DFT results

lanthanum tantalum nickel germanide (LaTaNi2Ge2) in P-3m1, No. 164
functional: r2SCAN meta-GGA
mean atomic volume: 17.6 Å^3/atom

InGaTe in P3m1, +1% uniaxial strain along [0001]
functional: HSE06 hybrid DFT
mean atomic volume: 28.4 Å^3/atom

cesium lithium cadmium oxide (CsLiCdO2) in P3m1, No. 156
functional: MACE-MPA-0 (machine-learned potential)
mean atomic volume: 17.5 Å^3/atom

Cu2AgC3N3S3 in Cm, No. 8
functional: GGA-PBEsol
mean atomic volume: 18.1 Å^3/atom

intermetallic CaScCu2Ga2 in P-3m1, No. 164
functional: DFT-LDA
mean atomic volume: 17.3 Å^3/atom

barium manganese gallium germanide (BaMnGa2Ge) in P4/mmm, No. 123, (100) biaxial strain, ε = -1.2%
functional: HSE06 hybrid DFT
mean atomic volume: 20.0 Å^3/atom

cadmium zinc lead antimonide (CdZnPb2Sb4) in I-4, No. 82
functional: r2SCAN meta-GGA
mean atomic volume: 34.8 Å^3/atom

C15 TaCr2, +2% [111] uniaxial strain
functional: GGA-PBEsol
mean atomic volume: 13.5 Å^3/atom
experimental value: unstrained TaCr2 (P63/mmc): volume = 14.11 Å³/atom (diffraction)

silver copper fluoride (AgCuF6) in P312, No. 149
functional: HSE06 hybrid DFT
mean atomic volume: 12.0 Å^3/atom

antiperovskite Mn3PtN in Pm-3m
functional: rVV10
remark: not the ground state
mean atomic volume: 12.5 Å^3/atom
experimental value: volume = 12.53 Å³/atom (diffraction)

intermetallic Ta2NiAl3 in R-3m, No. 166
functional: r2SCAN meta-GGA
mean atomic volume: 14.6 Å^3/atom

Ba2CN2Br2 in C2/m, No. 12, (001) biaxial strain, ε = -1%
functional: GGA-PBEsol
mean atomic volume: 25.7 Å^3/atom